DFT results

RbTlHfF₆ (P312, #149)
functional: r2SCAN
remark: doubtful
directionally averaged hole effective mass (harmonic mean): 5.787 mₑ

AlNbO₄ (Cmmm, #65)
functional: MACE-MPA-0+D3(BJ) (machine-learned potential)
modulus of rigidity (Hill average): 101.9 GPa
E_Hill: 263.3 GPa
νH: 0.291
vL (polycrystal): 8.454 km/s
transverse elastic wave velocity in the polycrystal: 4.588 km/s
Debye temperature from elastic wave velocities: 695.8 K

ScZrN (P6̄m2, #187), +1.5% biaxial strain in the (11-20) plane
functional: PBEsol
volume: 15.8 Å^3/atom

K₃Ta₂BiO₉ (P3̄m1, #164)
functional: PBEsol
bulk modulus: 168 GPa

Cd₂As₃P (C2, #5)
functional: r2SCAN
mass density: 5.396 g/cm³
nearest-neighbor distance averaged over all atoms: 2.444 Å
lattice parameter along the a axis: 9.079 Å
b lattice parameter: 8.107 Å
unit-cell parameter c: 4.655 Å
angle β between the conventional lattice vectors a and c: 120.3 deg

InGa₂BP₄ (R3m, #160), +0.5% biaxial strain in the (0001) plane
functional: GFN1-xTB (tight binding)
lowest ω_opt(Γ) (< 0 if imaginary): 44.23 1/cm

Eu₂CuZn (R3m, #160)
functional: rVV10
volume: 28.1 Å^3/atom

Cd3MgSe2Te2 (P3m1)
functional: PET-OMat-S (machine-learned potential)
bulk modulus: 39 GPa

NiCu₃Mg₂ (P3̄m1, #164)
functional: HSE06
remark: without LO-TO splitting
maximum zone-center phonon frequency (no LO-TO splitting): 263 1/cm

Ba2IrO4 (I4/mmm), +1% biaxial strain in the (110) plane, other dimensions held
functional: r2SCAN
lowest ω_opt(Γ) (< 0 if imaginary): 90.74 1/cm

Mg2Ru3In (Cmmm)
functional: HSE06
formation enthalpy: 0.15 eV per atom

BaSnO₃ (C2/m, #12), on the lattice of PbSnO3
functional: MVS
calculated minimum direct band gap: 3.528 eV
experiment: unstrained BaSnO3 (cubic perovskite, Pm-3m): smallest direct gap = 3.57 eV (single crystal, 300 K, STEM-EELS)

Pd₂In₃ (P3̄m1, #164), -2% uniaxial strain along [11-20]
functional: r2SCAN
remark: doubtful: the k-mesh, or the interpolation on it, may be too coarse
lattice parameter along the a axis: 4.557 Å
unit-cell parameter c: 5.600 Å
experiment: unstrained Pd2In3 (D5_13, P-3m1): a = 4.535, c = 5.512 Å

tetragonal rutile SnO₂, +4.5% shear strain between [100] and [001]
functional: LDA
calculated band gap: 1.29 eV
experiment: SnO2 (P42/mnm): band gap = 3.5 eV (n-type electrode)

K₂HfCl₂I₄ (C2/m, #12)
functional: evGW@r²SCAN
calculated minimum direct band gap: 5.023 eV

AlIn2AuO6 (P-1)
functional: HSE06
calculated minimum direct band gap: 3.591 eV
modulus of rigidity (Hill average): 77.20 GPa
E_Hill: 202.5 GPa
νH: 0.312
vL (polycrystal): 5.888 km/s
transverse elastic wave velocity in the polycrystal: 3.079 km/s

AuAgIn (P4/nmm)
functional: N12
volume: 19.0 Å^3/atom

Sc₂HfLi (P4/mmm, #123)
functional: HSE06
Debye temperature from elastic wave velocities: 234.5 K

VAl₂W₃ (P4/mmm, #123)
functional: HSE06
bulk modulus: 222 GPa

Al₂NP (Pmc2₁, #26), at 4 GPa
functional: DD-RSH-CAM
calculated minimum direct band gap: 1.627 eV

Hg₃S₂Te (P6₃mc, #186)
functional: PET-OMAD-S (machine-learned potential)
volume: 28.2 Å^3/atom

SnPtMo₂S₈ (P6̄m2, #187)
functional: BEEF-vdW
remark: doubtful: it relaxed to a cell whose proportions differ from the given one's by over 8%
volume: 21.4 Å^3/atom

ZrSn₂O₆ (P3̄1m, #162)
functional: PBEsol
static dielectric constant: 18.8

CsRb₂Na₃Bi₂ (R3̄m, #166)
functional: r²SCANh
calculated band gap: 0.78 eV